Simulation summary

When the (100) surface of WRuP (Pnma) is calculated with DFT-r2SCAN, the surface energy γ is 2.08 J/m2.
We ran r2SCAN with independent particles and HSE06's gap, where absorption reaches 1 per μm on CaTiSiO5 (C2/c) (remark: by direct transitions alone, 0.12 eV above the indirect gap) and found that its photon energy at α = 1 × 10⁴ cm⁻¹ is 4.86 eV.
When LuCuO3 (Pnma) is calculated with r2SCAN+U, the relative weight of four-phonon processes in the scattering of heat-conducting phonons at room temperature (r2SCAN+U Boltzmann transport) is 5.3 %.
We ran DFT-HSE06 on Ag3AuSb4Te4 (Pc) and found that its calculated direct gap Eg^dir is 0.73 eV.
When Al4GeO8 (P21) is calculated with DFT-r2SCAN, the bulk elastic modulus is 168 GPa.
When the Li3PS4(100) surface (Pna21) is calculated with DFT-r2SCAN, the valence band maximum below the vacuum level is 5.87 eV.
When HfTiO4 (I41md) is calculated with PBE0, the formation enthalpy is -3.38 eV per atom. Experiment gives HfTiO4 (orthorhombic alpha-PbO2 type, disordered, Pbcn) a formation enthalpy of -2034 kJ/mol (powder, 298 K, oxide-melt solution calorimetry with tabulated oxide enthalpies).
We ran DFT-HSE06 on BiCuSn2Se4 (R3m) and found that its calculated direct gap Eg^dir is 0.23 eV.
We ran DFT-r2SCAN on Na2YO2F (P-3m1) and found that its magnetic moment per atom is 0.00 Bohr magnetons per atom.
When Fe3InO6 (Ia-3) (temperature: 300, grain: 50) is calculated with Boltzmann equation in PET-OMat, on a structure that the potential relaxed and DFT didn't, the coherence fraction κC/κL at room temperature (MLIP, BTE) is 15.74 %, the 4ph share of the total scattering rate of heat-carrying phonons at room temperature (phonon BTE with an ML potential) is 3.8 %, the phonon mean-free-path at a normalised accumulated thermal conductivity of 0.5 at room temperature (Peierls–Boltzmann equation, ML interatomic potential) is 74.6 nm, the aa component of the lattice thermal conductivity tensor at room temperature (phonon Boltzmann equation, ML interatomic potential) is 6.45 W m-1 K-1, the lattice thermal conductivity κb at room temperature from BTE calculations with an ML potential is 6.45 W m-1 K-1 and the κL,c(300 K) from MLIP + phonon BTE is 6.45 W m-1 K-1.
When ScHfN2 (P63/mmc) is calculated with DFT-r2SCAN, the formation enthalpy is -2.11 eV per atom.
When MgZn2O3 (P3m1) (temperature: 300) is calculated with DFT-r2SCAN, the c-axis lattice thermal conductivity at room temperature from the Boltzmann transport equation with r2SCAN is 29.40 W m-1 K-1.
When Ca3Y2C10 (Immm) is calculated with DFT-r2SCAN, the calculated band gap Eg is 0.00 eV.
We ran DFT-r2SCAN on the PtGaIrTeS2(100) surface (P21) and found that its surface energy γ is 0.68 J/m2.
When HfTiTa4O8N4 (P21) is calculated with DFT-HSE06, the calculated band gap Eg is 3.22 eV.
When Ba2LaGaSe5 (Ima2) (gap: HSE06, wavelength: 248, period: 100, width: 30, height: 150) is calculated with Meep, on r2SCAN with the gap of HSE06, the wire-grid polarisation extinction ratio for 248 nm light is 40.8 dB and the TM transmittance of the wire-grid polarizer at 248 nm is 39 %.